Computed values

[GW (G₀W₀@PBE)] 1T-SnSSe, +1% biaxial strain in (0001), no Poisson relaxation: computed electronic band gap = 1.24 eV [expt.: SnSSe (alloy, P-3m1): band gap 1.59 eV (nanostructure, diffuse reflectance)]
[HSE06@PBE] ordered Ga0.75Al0.25N (P-4m2): computed electronic band gap = 3.57 eV [expt.: Ga0.75Al0.25N (alloy, amorphous): optical gap 4.1 eV (film, from transmission cutoff near 300 nm, UV-visible transmission)]
[TASK] Ge2SSe (Pmn21), +2.4% biaxial strain in the (010) plane: computed electronic band gap = 1.87 eV [expt.: unstrained Ge2SSe (alloy, Pnma): band gap 1.28 eV (optical absorption)]
[DFT-LDA] Ni2ReSn (Fm-3m): computed electronic band gap = 0.00 eV